DFT results

Formula	Space group	System	Functional	Remark	Result	expt.
trigonal MnScKCl6	#149	-	DFT-HSE06	-	calculated band gap 4.68 eV	-
MoNi2	P6/mmm	-	rMS-RPBEl	-	formation energy -0.05 eV/atom	-
trigonal Ta2Hf2CN3	#156	-	DFT-PBEsol	-	elastic constant C33 588.1 GPa; elastic constant C44 136.4 GPa; Poisson's ratio (Hill average) 0.262; longitudinal speed of sound in a polycrystal 6.088 km/s; transverse speed of sound in a polycrystal 3.455 km/s; elastic Debye temperature 513.5 K	-
β-Zn2P2O7	-	-	DFT-r2SCAN	-	calculated band gap 4.56 eV	-
NiPdIn4	P4/mmm	-	DFT-HSE06	-	highest zone-centre vibration of the computed cell 182.2 cm⁻¹; energy of mixing from PdIn2 and NiIn2 in the Fm-3m structure 3.187 meV/atom	-
orthorhombic La4Se3SF4	#42	-	r²SCAN+D3(BJ)	-	hole mass (harmonic mean over directions) 0.602 m_e	-
cubic NbAlBa2O6	#225	+2.4% [111] uniaxial strain	DFT-PBEsol	-	calculated smallest direct gap 2.995 eV	-
tetragonal V3Se2	#139	-	r²SCAN+rVV10	-	density 6.294 g/cm³; mean distance to the nearest neighbour 2.541 Å; lattice constant a 3.158 Å; lattice constant c 16.44 Å; mean distance from the Se site to its 5 nearest neighbours 2.541 Å	-
cubic CaRbH3	#221	-	optB88-vdW	without LO-TO splitting	highest zone-center phonon 1122 cm-1	-
monoclinic Sc3Rb3TeSe5	#8	-	DFT (LDA)	doubtful: it includes the strain energy of another functional's geometry	formation energy -1.56 eV/atom	-
cubic Ru2NbTi	#225	-	PET-OMAD-S (machine-learned potential)	-	bulk modulus 225 GPa	-
rhombohedral ZnLaPO	#166	-	DFT (LDA)	-	hole mass (harmonic mean over directions) 0.409 m_e	-
orthorhombic CoCrNb	#74	-	PET-OMat-S (machine-learned potential)	without LO-TO splitting	highest zone-center phonon 316 cm-1	-
trigonal NbVZrN3	#156	-	vdW-DF3-opt1	-	formation energy -1.47 eV/atom	-
hexagonal Zn3RuPt2Zr3	#189	-	DFT-PBEsol	-	bulk modulus 159 GPa	-
tetragonal AuBaGe3	#107	-	rev-vdW-DF2	-	density of states within about 0.2 eV of the Fermi level 0.274 states/eV per atom	-
tetragonal AuPtLa2	#123	-	DFT-PBEsol	-	lowest optical phonon at the zone centre (negative if imaginary) 50.95 cm⁻¹	-
hexagonal Al2Ti	#194	keeping the ScAl2 lattice	HSEsol+SOC	doubtful: the average over energy may be far from the value at the Fermi level itself, and can even change the other way	density of states within about 0.4 eV of the Fermi level 0.329 states/eV per atom	-
monoclinic HfGeO4	#12	-	DD-r²SCANH	-	calculated band gap 6.83 eV	-
SnHf2N MAX phase	-	-	DFT-r2SCAN	-	volume 16.6 Å³/atom	-
Ge5SiN8	F-43m	+0.75% biaxial strain in the (111) plane	HSE12s	-	calculated band gap 3.33 eV	-
tetragonal Cu4Ti3	#139	-1% [001] uniaxial strain	EAM (force field)	doubtful: it relaxed to a cell whose proportions differ from the given one's by over 8%	volume 14.4 Å³/atom	unstrained Cu4Ti3 (I4/mmm): volume 13.86 Å³/atom (diffraction)
HfTaPt10	C2/m	-	MACE-MPA-0 (machine-learned potential)	-	formation energy -0.66 eV/atom	-
rhombohedral Ru3Ni2	#166	-	MACE-MPA-0 (machine-learned potential)	without LO-TO splitting	highest zone-center phonon 201 cm-1	-
tetragonal Au2HfCa	#123	-	WC	-	density of states within about 0.2 eV of the Fermi level 0.803 states/eV per atom; mean Fermi velocity 3.780 10⁵ m/s	-
cubic PbCuRhTi	#216	-	DFT-r2SCAN	-	formation energy -0.20 eV/atom	-
hexagonal MoN	#194	+2.4% isotropic strain within the (11-20) plane	DFT-PBEsol	-	volume 10.1 Å³/atom	unstrained MoN (P63mc): volume 10.01 Å³/atom (diffraction)
Ni3PdTl8	Pm-3m	-	LDA (VWN)	doubtful	density of states within about 0.4 eV of the Fermi level 0.531 states/eV per atom	-
orthorhombic V2TiC2	#71	-	SevenNet-l3i5 (machine-learned potential)	without LO-TO splitting	highest zone-center phonon 676 cm-1	-
trigonal Hf3C2P	#164	-	DFT-HSE06	-	calculated band gap 0.00 eV	-
Mo2C	P-3m1	-	DFT-HSE06	doubtful: it includes the strain energy of another functional's geometry	formation energy -0.08 eV/atom	Mo2C (phase not stated): formation enthalpy -10.9 kcal/mol (298 K)
cubic Pd7Co	#225	-	EAM (force field)	-	shear modulus (Hill average) 57.01 GPa; Young's modulus (Hill average) 156.3 GPa; elastic constant C11 245.8 GPa; elastic constant C12 179.7 GPa; elastic constant C44 82.12 GPa; Poisson's ratio (Hill average) 0.371	-